DFT results

monoclinic Ag₃VO₄
functional: HSE06 hybrid DFT
mean atomic volume: 15.4 Å³ per atom
experiment: volume = 14.55 Å³/atom (153 K, diffraction)

GaPbBi [I4mm, tetragonal]
functional: r2SCAN+rVV10
mean atomic volume: 26.7 Å³ per atom

LuWN₂ [P1̄, triclinic]
functional: r2SCAN+rVV10
mean atomic volume: 11.2 Å³ per atom

Ti5BSb3 [P63/mcm]
functional: r2SCAN meta-GGA
mean atomic volume: 16.8 Å³ per atom

kesterite Ag₂ZnSiSe₄
functional: r2SCAN meta-GGA
mean atomic volume: 24.1 Å³ per atom

Ho₂Ir₅B₄ [Fmmm, orthorhombic]
functional: r2SCAN+rVV10
mean atomic volume: 13.6 Å³ per atom

BaZnF₄ [Cmc2₁, orthorhombic]
functional: r2SCAN+rVV10
mean atomic volume: 14.5 Å³ per atom
experiment: volume = 14.79 Å³/atom (10 K, diffraction)

rhombohedral LaFeO₃
functional: r2SCAN+U
mean atomic volume: 12.2 Å³ per atom
experiment: LaFeO3 (Pnma): volume = 12.14 Å³/atom (275 K, diffraction)

Zn₄CoO₅ [P3m1, trigonal]
functional: r2SCAN+U
mean atomic volume: 11.8 Å³ per atom

GdMnSi [P4/nmm, tetragonal]
functional: r2SCAN meta-GGA
mean atomic volume: 19.7 Å³ per atom

Sr₂Zn₆Si₃ [P6̄2m, hexagonal]
functional: r2SCAN meta-GGA
mean atomic volume: 19.2 Å³ per atom

AgHg2GaSe4 [Cm]
functional: r2SCAN+rVV10
mean atomic volume: 26.6 Å³ per atom

MnSn₄ [I4/mmm, tetragonal]
functional: r2SCAN+rVV10
mean atomic volume: 25.1 Å³ per atom

DyPtSi [Pnma, orthorhombic]
functional: r2SCAN meta-GGA
mean atomic volume: 18.5 Å³ per atom
experiment: volume = 18.26 Å³/atom (diffraction)

SrGeO₃ [R3̄, rhombohedral]
functional: r2SCAN meta-GGA
mean atomic volume: 12.8 Å³ per atom
experiment: SrGeO3 (C2/c): volume = 15.91 Å³/atom (293 K, diffraction)

chalcopyrite-ordered Ga₂SbAs
functional: HSEsol
mean atomic volume: 25.0 Å³ per atom

Mg₂Ni₂Ge [C2/c, monoclinic]
functional: r2SCAN meta-GGA
mean atomic volume: 15.1 Å³ per atom

Bi₂MnS₄ [C2/m, monoclinic]
functional: r2SCAN+rVV10
mean atomic volume: 23.3 Å³ per atom

La₃In₅O₁₂ [Ia3̄d, cubic]
functional: r2SCANh
mean atomic volume: 14.8 Å³ per atom

BaY₂CoO₅ [P2₁/c, monoclinic]
functional: r2SCAN+U
mean atomic volume: 13.8 Å³ per atom
experiment: BaY2CoO5 (Pnma): volume = 13.78 Å³/atom (diffraction)

Li₂CdSnTe₄ [I4̄, tetragonal]
functional: r2SCAN meta-GGA
mean atomic volume: 33.4 Å³ per atom

YInN2 [Pmma]
functional: r2SCAN meta-GGA
mean atomic volume: 15.9 Å³ per atom

PtCrSbO₆ [P2₁, monoclinic]
functional: r2SCAN+U
mean atomic volume: 10.8 Å³ per atom

La2IrAu [P21/m]
functional: r2SCAN meta-GGA
mean atomic volume: 26.1 Å³ per atom

normal spinel MnGa₂O₄
functional: r2SCAN+U
mean atomic volume: 10.8 Å³ per atom

Tl₄GeS₄ [Cc, monoclinic]
functional: r2SCAN+rVV10
mean atomic volume: 27.3 Å³ per atom
experiment: volume = 27.51 Å³/atom (diffraction)

Rh4GeSb3 [Pm]
functional: r2SCAN meta-GGA
mean atomic volume: 17.8 Å³ per atom

HfZrCO [R3m]
functional: r2SCAN meta-GGA
mean atomic volume: 12.4 Å³ per atom

Cu₃SiS₄ [I4̄2m, tetragonal]
functional: r2SCAN meta-GGA
mean atomic volume: 17.4 Å³ per atom

SrCa₄O₅ [C2/m, monoclinic]
functional: r2SCAN0
mean atomic volume: 14.3 Å³ per atom

Y₅InSe₄ [I4/m, tetragonal]
functional: r2SCAN+rVV10
mean atomic volume: 24.9 Å³ per atom

Zr6Ru7Ga16 [Fm-3m]
functional: r2SCAN meta-GGA
mean atomic volume: 16.1 Å³ per atom